First-principles data

crystal  symmetry  system  method  remark  result  experiment
FeAu₃  Pmmn, orthorhombic  -  r2SCAN  -  compression modulus 152 GPa  -
AlB2-type MgB2  P6/mmm  +1.5% uniaxial strain along [11-20]  PET-OMAD-S (machine-learned potential)  -  E_strained − E_unstrained 2.856 meV/atom; uniaxial tensile stress (negative in compression) 6.460 GPa  -
CdAl₂  Fm3̄m, cubic  -  HSE06  -  minimum optical phonon frequency ω_min at the Γ point (imaginary modes negative) 189.3 cm^-1  -
MnFeB₂  Imm2, orthorhombic  -  r2SCAN  -  polycrystalline shear wave velocity 5.010 km/s; Debye temperature from elastic constants 817.2 K  -
tetragonal Bi₂Pd  -  -  PBEsol  -  mean atomic volume 24.1 Å³ per atom  volume = 24.46 Å³/atom (diffraction)
Al₄NP₂As  Amm2, orthorhombic  -  r2SCAN  -  minimum optical phonon frequency ω_min at the Γ point (imaginary modes negative) 85.44 cm^-1  -
Zn₄Cu₄As₃P  I4mm, tetragonal  -  vdW-DF3-opt2  -  mean atomic volume 15.2 Å³ per atom  -
Ba₂Au₃Pb  Pmm2, orthorhombic  lattice fixed to that of Ba₂Au₃Ge  PBEsol  -  computed electronic band gap 0.00 eV  -
Al₃PO₇  R3m, rhombohedral  -  PET-OMat-S (machine-learned potential)  -  compression modulus 170 GPa  -
tetragonal SiS2  I-42d  +0.8% biaxial strain in the (001) plane  PET-OMat-S (machine-learned potential)  without LO-TO splitting  highest phonon wavenumber at q = 0 (without LO–TO splitting) 527 cm^-1  unstrained SiS2 (bulk chain structure of edge-sharing tetrahedra, Ibam): highest zone-centre phonon = 630 cm⁻¹ (Raman)
CdAl2O4  P-42m  -  HSE06  -  minimum optical phonon frequency ω_min at the Γ point (imaginary modes negative) 115.0 cm^-1  -
Hf4Au4InGa3  P-43m  -  HSE06  -  lattice constant a 6.286 Å; ρ_calc 12.20 g/cm3; average distance from each atom to its closest neighbor 2.707 Å; distance from gallium to the closest atom in its first coordination shell 2.708 Å; longest Ga bond length in the first coordination shell 2.708 Å  -
Sc₂SbAsO₆  R3m, rhombohedral  +1.6% isotropic strain within the (101̄0) plane  r²SCAN-L  -  computed minimum direct energy gap 4.051 eV  -
Ba₂AgCuP₂  P6̄m2, hexagonal  -  PET-OMat-S (machine-learned potential)  -  ΔEf -0.72 eV atom⁻¹  -
NaSbO₂  C2/c, monoclinic  -  PBEsol+D3(BJ)  -  relative permittivity εr (electronic contribution, averaged over directions) 4.455; directionally averaged long-wavelength refractive index 2.111  -
Au₂GaAlO₄  Pmma, orthorhombic  -  DD-r²SCANH+SOC  -  computed minimum direct energy gap 1.579 eV  -
1T-SnSSe  -  +2% strain applied along the [112̄0] axis  PET-OMAD-S+D3(BJ) (machine-learned potential)  doubtful: it relaxed to a cell whose proportions differ from the given one's by over 8%  mean atomic volume 22.3 Å³ per atom  -
KLi2BN2  I4/mmm  -  HSEsol  -  computed minimum direct energy gap 4.854 eV  -
K4IBrCl2F4  Amm2  -  r²SCAN0  -  mean atomic volume 24.1 Å³ per atom  -
CsKWO₂F₄  Cm, monoclinic  -  r2SCAN  without LO-TO splitting  highest phonon wavenumber at q = 0 (without LO–TO splitting) 881 cm^-1  -
SrS₄  P2/m, monoclinic  -  HSE06  doubtful: it relaxed to a cell whose proportions differ from the given one's by over 8%  compression modulus 17 GPa  -
Sc₃BiAs₄O₁₆  P2, monoclinic  -  r2SCAN  -  ρ_calc 5.503 g/cm3; average distance from each atom to its closest neighbor 1.790 Å; lattice constant a 4.754 Å; b lattice parameter 11.35 Å; c-axis lattice parameter 5.030 Å; conventional unit-cell parameter β 90.94 deg  -
TiAuZn2  P4/mmm  -  vdW-DF3-opt1  -  ΔEf -0.25 eV atom⁻¹  -
PbCdSnSe3  P3m1  -  CAM-B3LYP  -  mean atomic volume 27.2 Å³ per atom  -
SrCu2SiS3Se  P1  -  r2SCAN  -  mean atomic volume 21.3 Å³ per atom  -
Sc₃CoAl₃SiGe  P6̄, hexagonal  -  HSE06  -  ΔEf -0.75 eV atom⁻¹  -
Cu₂TlAlTe₄  I4̄2m, tetragonal  -  PET-OMAD-S+D3(BJ) (machine-learned potential)  without LO-TO splitting  highest phonon wavenumber at q = 0 (without LO–TO splitting) 338 cm^-1  -
LaNiRuSi₂  I4̄m2, tetragonal  lattice fixed to that of LaNiRuGe₂  r2SCAN  -  c-axis resistivity–mean free path product 10.35 10⁻¹⁶ Ω m²  -
AuMgCu2  P4/mmm  on the lattice of AuAgCu2  HSE06  -  computed electronic band gap 0.00 eV  -
HfIr3  Pm-3m  +2.25% shear strain between [001] and [110]  HISS  -  minimum optical phonon frequency ω_min at the Γ point (imaginary modes negative) 144.4 cm^-1  -
TaRuAs  F4̄3m, cubic  +3% isotropic strain within the (111) plane  PET-OMat-S (machine-learned potential)  -  mean atomic volume 18.3 Å³ per atom  -
Mg2Sc6O  Fm-3m  -  r2SCAN  -  compression modulus 66 GPa  -